{"compound": "Si₂SnGe", "space_group": "Cc, #9", "system": "+2% uniaxial strain along [001]", "method": "LDA", "calculated lowest direct band-gap energy E_dir [eV]": 0.561}
{"compound": "Ba₂InSbO₆", "space_group": "Fm-3m, #225", "method": "AFQMC", "cohesive energy of the solid [eV atom⁻¹]": 5.004}
{"compound": "KHF₂", "space_group": "R-3m, #166", "method": "HSE06+BSE", "binding energy of the lowest Q = 0 exciton [eV]": 2.547, "optical gap (lowest bright exciton) [eV]": 6.636, "n at 589 nm including e–h interaction": 1.373, "measured": "KHF2 (I4/mcm): refractive index = 1.342 (single crystal, at 589 nm, along c)"}
{"compound": "Mo2RhCo", "space_group": "Pmmm", "system": "+3.6% uniaxial strain along [001], other dimensions held", "method": "rev-vdW-DF2", "DOS within ~0.2 eV of E_F [states/eV per atom]": 0.718, "average v_F [10⁵ m/s]": 4.155}
{"compound": "Mo₃B₂", "space_group": "P4/mbm, #127", "method": "PBEsol", "intrinsic resistivity at 300 K [μΩ·cm]": 20.3}
{"compound": "ScAgPtZn", "space_group": "F-43m, #216", "method": "PBEsol", "enthalpy of formation [eV atom⁻¹]": -0.61}
{"compound": "AuCoO₂", "space_group": "P6₃/mmc, #194", "method": "HSE06", "mean atomic volume [Å³ per atom]": 10.9}
{"compound": "γ-Ge₃N₄", "system": "+2% uniaxial strain along [001], other dimensions held", "method": "r2SCAN", "remark": "without LO-TO splitting", "highest phonon wavenumber at q = 0 (without LO–TO splitting) [cm-1]": 827, "measured": "unstrained Ge3N4 (Fd-3m): highest zone-centre phonon = 854 cm⁻¹ (polycrystal, Raman)"}
{"compound": "antiperovskite Sc₃BIn", "space_group": "Pm-3m, #221", "method": "LDA", "DOS within ~0.4 eV of E_F [states/eV per atom]": 1.081}
{"compound": "SnS", "space_group": "Cmc2₁, #36", "system": "at 2 GPa", "method": "HSE06", "calculated energy band gap [eV]": 0.98, "measured": "SnS (orthorhombic, Pnma) at ambient pressure: band gap = 1.07 eV (ceramic)"}
{"compound": "MgCd₃S₄", "space_group": "I-42m, #121", "method": "r2SCAN", "enthalpy of formation [eV atom⁻¹]": -1.04}
{"compound": "VMoC₂", "space_group": "R3m, #160", "method": "r2SCAN", "density [g/cm3]": 7.328, "mean NN distance [angstrom]": 2.098, "unit-cell edge length a [angstrom]": 2.944, "lattice parameter c [angstrom]": 15.48, "average V-site bond length (6 nearest neighbors) [angstrom]": 2.098}
{"compound": "BaAg2Sn", "space_group": "R-3m", "method": "SevenNet-0 (machine-learned potential)", "mean atomic volume [Å³ per atom]": 29.1}
{"compound": "PtRh₃", "space_group": "Pm-3m, #221", "method": "r²SCAN+SOC", "calculated energy band gap [eV]": 0.00}
{"compound": "HfSnSe₂Te₂", "space_group": "C2/m, #12", "system": "+2% biaxial strain in the (100) plane", "method": "mBEEF", "DOS within ~0.2 eV of E_F [states/eV per atom]": 0.399}
{"compound": "CdGaAsS", "space_group": "R3m", "method": "WC", "m_e* [m0]": 0.04}
{"compound": "Ti₃Ta₂NbW₃Al₃", "space_group": "Cmm2, #35", "method": "PBEsol", "longitudinal wave speed c_L in a polycrystal [km/s]": 5.088, "polycrystalline shear wave velocity [km/s]": 2.655, "Debye temperature (elastic) [K]": 349.9}
{"compound": "HfSnO₄", "space_group": "Cmmm, #65", "system": "-4.5% biaxial strain in the (001) plane", "method": "PBEsol", "strain energy per atom [meV per atom]": 58.39, "average of the two in-plane principal stresses (tension taken as positive) [GPa]": -17.18}
{"compound": "LaWN3", "space_group": "Cmcm", "method": "PBEsol", "remark": "doubtful", "m_h* (harmonic average over directions) [m0]": 1.127}
{"compound": "WPdPt", "space_group": "Cmcm, #63", "system": "+3.6% biaxial strain in the (100) plane", "method": "r2SCAN", "softest optical mode frequency at q = 0 (negative if unstable) [cm-1]": 68.56}
{"compound": "CaYB₂O₆", "space_group": "R-3, #148", "system": "on the lattice of BaYB2O6", "method": "HISS", "remark": "doubtful: the average over energy may be far from the value at the Fermi level itself, and can even change the other way", "DOS within ~0.2 eV of E_F [states/eV per atom]": 0.700}
{"compound": "CaSn3Te4", "space_group": "Pm-3m", "method": "LDA", "remark": "doubtful", "alloy formation enthalpy from the Fm-3m parent compounds SnTe and CaTe [meV per atom]": 15.16}
{"compound": "Cu₂InGa", "space_group": "P4/mmm, #123", "method": "r²SCAN+SOC", "mean atomic volume [Å³ per atom]": 15.3}
{"compound": "In₂AlP₂As", "space_group": "P3m1, #156", "method": "PET-OMat-S (machine-learned potential)", "Hill-averaged shear modulus G_H [GPa]": 33.30, "polycrystalline Young's modulus (Hill) [GPa]": 84.60, "elastic tensor component C11 [GPa]": 112.5, "elastic tensor component C12 [GPa]": 39.66, "elastic tensor component C13 [GPa]": 31.63, "elastic tensor component C33 [GPa]": 121.6}